{"compound": "1T''-niobium ditelluride", "system": "+0.8% (001) biaxial strain", "method": "r2SCAN+D3(BJ)", "length of lattice vector a [angstrom]": 14.78, "length of lattice vector b [angstrom]": 3.696, "c [angstrom]": 9.373, "ρ [g/cm3]": 7.231, "average nearest-neighbor distance [angstrom]": 2.744, "d_min(Te–first shell) [angstrom]": 2.669, "expt.": "NbTe2 (C2/m): a = 19.321, b = 3.634, c = 9.308 Å (295 K, powder XRD, on the paper's own axes); unstrained NbTe2 (C2/m): density = 7.6 g/cm³"}
{"compound": "orthorhombic In4Au", "space_group": "Ccce", "system": "+0.75% (001) biaxial strain", "method": "GGA-PBE", "electronic density of states near the Fermi level (within about 0.2 eV) [states/eV per atom]": 0.405, "E_strained − E_unstrained [meV per atom]": 0.697, "direction-averaged in-plane stress σip (positive for tension) [GPa]": 0.460}